Computed values

Zn2SiO4 (R-3) / DFT-PBEsol / lattice parameter a 13.959 angstrom / lattice parameter c 9.280 angstrom [experiment: a = 13.94, c = 9.31 Å (willemite)]
BiVO2(SeO3)2 (P21/c) / revPBE (remark: it relaxed far from the starting structure) / lattice parameter a 8.330 angstrom / b-axis lattice constant 7.291 angstrom / lattice parameter c 31.567 angstrom / unit cell parameter beta 85.98 °
post-perovskite CaPtO3 / DFT-r2SCAN / lattice parameter a 3.142 angstrom / b-axis lattice constant 9.892 angstrom / lattice parameter c 7.350 angstrom [experiment: a = 3.126, b = 9.92, c = 7.351 Å (on the paper's own axes)]
KV2O4(IO3)3 (Ima2) / DFT-r2SCAN / lattice parameter a 13.806 angstrom / b-axis lattice constant 10.267 angstrom / lattice parameter c 8.093 angstrom [experiment: a = 14.136, b = 10.201, c = 8.064 Å (293 K, diffraction, on the paper's own axes)]